compound, space group, system, experiment, functional, K_0 [GPa]
In6AsSb5, P-4m2, -, -, PET-OMat-S (machine-learned potential), 40
Sn2CGe, "Pmm2, orthorhombic", -, -, DFT-LDA, 79
wurtzite SiC, -, started as wurtzite, "SiC (β, F-43m): bulk modulus 220 GPa", MEAM (force field), 229
InGaO3, "R-3, rhombohedral", -, -, DFT (PBE), 171
B1 LaN, -, -, "bulk modulus 135 GPa (rocksalt (B1), powder, 300 K, high-pressure XRD)", SevenNet-l3i5 (machine-learned potential), 127
W2PtNi, Pmmm, -, -, PET-OMat-S (machine-learned potential), 257
GaYN2, "P4/mmm, tetragonal", -, -, PET-MAD-S 1.6 (machine-learned potential), 178
ordered Ga0.5Al0.5P0.5Sb0.5, "Pmm2, orthorhombic", -, -, DFT-LDA, 71